ZrTe in I41md was studied in DFT (PBEsol), where its mean atomic volume equals 23.5 Å^3/atom. Experimentally, ZrTe (P-6m2) has a volume of 23.63 Å³/atom (diffraction).

Na2ZnSiTe4 in I-4 was studied in PET-OMat-S (machine-learned potential), where its lowest optical-branch frequency at the BZ center (negative for an imaginary mode) equals 45.25 cm-1.

Cs2CaMgAs2 in P-4m2 was studied in DFT (PBEsol), where its static ε_r equals 12.4.

GdMnCo4 in F-43m was studied in DFT (r2SCAN) (remark: not the ground state), where its mean atomic volume equals 14.1 Å^3/atom.

Zr2VC2N in I4/mmm (with the lattice vectors of Zr2TaC2N) was studied in PBEsol+DMFT, where its long-time d-shell moment in the paramagnet (maximum over sites) equals 1.430 Bohr magnetons and its largest unscreened (instantaneous) d-shell local moment equals 2.058 Bohr magnetons.

Within MACE-MPA-0 (machine-learned potential), Ti2GeO in R3m (remark: doubtful: it relaxed to a cell whose proportions differ from the given one's by over 8%) is found to have a second-order elastic constant C44 of 40.49 GPa and a ν (Hill average) of 0.382.

Within DFT (r2SCAN), Pd3In in P63/mmc is found to have a density of states within about 0.2 eV of the Fermi energy of 0.663 states/eV per atom.

PdNiGeSi in Pmc21 was studied in DFT (PBEsol), where its mean atomic volume equals 13.8 Å^3/atom.

Within r²SCAN+rVV10, ordered Zn2Si0.5Ge0.5O4 in F-43m is found to have a CBM effective mass of 0.29 mₑ.

Within r²SCAN+rVV10, ordered MoSe1.75S0.25 in Cm (with the lattice vectors of Zr4Se7S) is found to have a density of states within about 0.4 eV of the Fermi energy of 0.686 states/eV per atom, a spin polarization near the Fermi level of 0.09 % and a maximum atom-resolved spin moment of 1.115 Bohr magnetons.

Within SCAN+rVV10, ordered Sn1.25Si0.75Pb in P3m1 is found to have a formation enthalpy of 0.24 eV atom⁻¹.

CsSbSTe in R3m was studied in DFT (PBEsol), where its static ε_r equals 50.0.

Within BEEF-vdW, CoCuAl in I4mm (uniaxial strain ∥ [110]: -1.2%) is found to have a mean atomic volume of 12.1 Å^3/atom.

Within PET-OMat-S+D3(BJ) (machine-learned potential), K5CuSb2 in R-3m is found to have an average lattice thermal conductivity at 300 K of 0.647 W/m-K, a 300 K lattice thermal conductivity (LTC) transverse to the c axis of 0.644 W/m-K, a lattice thermal conductivity in the c direction at 300 K of 0.655 W/m-K and a directionally averaged lattice thermal conductivity at 300 K without isotope scattering of 0.648 W/m-K.

Within DFT (PBEsol), ordered Ge0.5SiSn0.5C in P3m1 (strained +3.6% in shear between [1-100] and [11-20]) (remark: doubtful) is found to have an unscreened plasma energy averaged over polarisation directions of 3.374 eV.

Within r²SCAN+D4, ordered K0.5Na1.5Te in P-4m2 is found to have a CBM effective mass of 0.26 mₑ.

Within PET-OMat-S (machine-learned potential), AgCu2AuSn2 in I4mm (strained +5.4% in shear between [110] and [001]) (remark: doubtful: the result may have an error that comes from the set-up or the analysis; without LO-TO splitting) is found to have a top zone-centre optical mode of 168 cm-1.

K6O2Se in P-31m was studied in SevenNet-l3i5 (machine-learned potential), where its formation enthalpy equals -1.06 eV atom⁻¹.

SnHg2TeSSe in P21 (at 1 GPa) was studied in DFT (PBEsol), where its mean atomic volume equals 27.6 Å^3/atom.

Rb2CdF4 in I4/mmm was studied in WC, where its theoretical bandgap energy equals 3.82 eV.

GeSe2 in I-42d (+3% (110) biaxial strain, out-of-plane dimension fixed) was studied in MN15, where its theoretical bandgap energy equals 4.07 eV. Measurements on unstrained GeSe2 (amorphous) find an optical gap of 2.25 eV.

Within DFT (r2SCAN), BaMgB2O5 in C2 is found to have a length of lattice vector a of 6.406 Å, a b lattice parameter of 9.218 Å, a c-axis lattice parameter of 4.036 Å, a density ρ of 3.702 g/cm^3, an average nearest-neighbor distance of 1.581 Å and a ∠(a, c) of the conventional cell of 97.77 deg.

Within hybrid DFT (HSE06), CaLaYZn in I4/mmm is found to have a theoretical bandgap energy of 0.00 eV.

Within SOGGA, RbK3AuICl2 in Pm is found to have a CBM effective mass of 0.59 mₑ.